Computed values

We ran PBEsol+D3 on cubic CsCdCl3 and found that its compression modulus is 40 GPa.
When G-phase Hf6Co7Al16 is calculated with DFT (PBE), the V/N is 14.8 Å³ per atom.
When LiNa2CuSe2 (P-6m2) ((0001)-plane biaxial strain: -1%) is calculated with r2SCAN meta-GGA, the V/N is 19.7 Å³ per atom.
We ran PET-OMat-S+D3(BJ) (machine-learned potential) on W4S3Se5 (P3m1) ((0001)-plane biaxial strain: +1%) and found that its V/N is 19.3 Å³ per atom.
We ran PBE+D3(BJ) on 1T-TiSe2 and found that its formation enthalpy is -1.13 eV atom⁻¹.
As measured, InAs (F-43m) has a formation enthalpy of -58.6 kJ/mol, or -0.304 eV/atom (298 K). When wurtzite InAs (P63mc) is calculated with PET-MAD-S 1.6+D3(BJ) (machine-learned potential), the formation enthalpy is -0.36 eV atom⁻¹.
We ran DFT (PBE) on Al3InP4 (P-43m) (on the lattice of Al3InAs4) and found that its min. optical phonon freq. at Γ (imag. as negative) is 103.9 1/cm, its mean high-frequency relative permittivity is 9.448, its directionally averaged long-wavelength refractive index is 3.074 and its birefringence (ne − no) is 0.000.
When Ti2CN (R-3m) (at 2.5 GPa) is calculated with GFN1-xTB (tight binding), the V/N is 9.4 Å³ per atom.
When AlGa3P4 (P-43m) (-2.4% biaxial strain in the (001) plane) is calculated with WC, the computed band gap Eg is 1.30 eV.
We ran DFT-LDA on KAlTi2O6 (Amm2) and found that its V/N is 15.4 Å³ per atom.
We ran DFT (PBEsol) on HfZrTi2O8 (I-4) and found that its computed minimum direct band gap is 3.289 eV.
In experiments on InGaZnO4 (R-3m), the band gap is 3.27 eV (powder, optical gap). We ran AM05 on InGaZnO4 (R3m) and found that its computed band gap Eg is 1.24 eV.
When AuCu3-type ScIn3 is calculated with PBE+SOC, the electronic DOS in a window of about ±0.2 eV centered on the Fermi energy is 0.514 states/eV per atom.
When GeSc2Se4 (I-4m2) is calculated with DFT-LDA, the V/N is 22.1 Å³ per atom.
When K3Cl2Br (I4/mmm) is calculated with PET-OMAD-S (machine-learned potential), the elastic modulus C44 is 5.56 GPa, the Poisson's ratio (Hill) is 0.276, the longitudinal sound velocity vl (polycrystalline) is 3.510 km/s, the transverse sound velocity vt of the polycrystalline aggregate is 1.951 km/s and the elastic-constant Debye temperature TD is 203.6 K.
We ran r2SCAN meta-GGA on V2Se5 (P2/m) (at 3 GPa) (remark: doubtful: it includes the strain energy of another functional's geometry) and found that its enthalpy with the I4/mmm phase taken as zero is -332.1 meV atom⁻¹.